Computed values

According to DFT-LDA, NaZnAs [P4/nmm, tetragonal] (+2.25% biaxial strain in the (001) plane) (remark: without LO-TO splitting) has a highest zone-center phonon frequency of 240 cm-1.
According to Stillinger-Weber (force field), HgCd₂S₂Se [P3m1, trigonal] (remark: without LO-TO splitting) has a highest zone-center phonon frequency of 359 cm-1.
According to r2SCAN+rVV10, 3R-molybdenum disulfide [R3m, rhombohedral] (remark: without LO-TO splitting) has a highest zone-center phonon frequency of 469 cm-1. Measurements on MoS2 (P63/mmc) find a highest zone-centre phonon of 470 cm⁻¹ (300 K, infrared reflectivity).
According to GGA-PBEsol, B₃AlN₄ [P-43m, cubic] (remark: without LO-TO splitting) has a highest zone-center phonon frequency of 1019 cm-1.
According to GGA-PBE, PbSnSSe [Pmm2, orthorhombic] (remark: without LO-TO splitting) has a highest zone-center phonon frequency of 159 cm-1.
At the r²SCAN level, Li₆O₂ClBr [P4/mmm, tetragonal] (+2% biaxial strain in the (001) plane, other dimensions held) (remark: without LO-TO splitting) shows a highest zone-center phonon frequency of 565 cm-1.
At the GGA-PBEsol level, a sheet of BiSbCl6 (remark: without LO-TO splitting) shows a highest zone-center phonon frequency of 264 cm-1.
At the SevenNet-0 (machine-learned potential) level, Rb3TaNb2O9 [Cm] (remark: without LO-TO splitting) shows a highest zone-center phonon frequency of 833 cm-1.
At the GGA-PBE level, TiNiAl₂ [I4/mmm, tetragonal] (+3% uniaxial strain along [001]) (remark: without LO-TO splitting) shows a highest zone-center phonon frequency of 351 cm-1.
At the GGA-PBE level, CaZnO₂ [P-6m2, hexagonal] (remark: without LO-TO splitting) shows a highest zone-center phonon frequency of 500 cm-1.
According to PET-OMat-S (machine-learned potential), TiBiAl₂O₆ [R3, rhombohedral] (remark: without LO-TO splitting) has a highest zone-center phonon frequency of 678 cm-1.
At the PET-OMat-S (machine-learned potential) level, TaTiO₄ [P-42₁m, tetragonal] (remark: without LO-TO splitting) shows a highest zone-center phonon frequency of 727 cm-1.
At the PET-OMAD-S (machine-learned potential) level, Ge₅SiN₈ [I-4, tetragonal] (remark: without LO-TO splitting) shows a highest zone-center phonon frequency of 861 cm-1.
At the r²SCAN level, ferroelectric LiTaO3 [R3c] (+1.5% uniaxial strain along [11-20]) (remark: without LO-TO splitting) shows a highest zone-center phonon frequency of 915 cm-1.
At the SevenNet-l3i5 (machine-learned potential) level, NaCl-type scandium monocarbide (remark: without LO-TO splitting) shows a highest zone-center phonon frequency of 448 cm-1.
At the GGA-PBEsol level, TiIn [P4/mmm] (remark: without LO-TO splitting) shows a highest zone-center phonon frequency of 240 cm-1.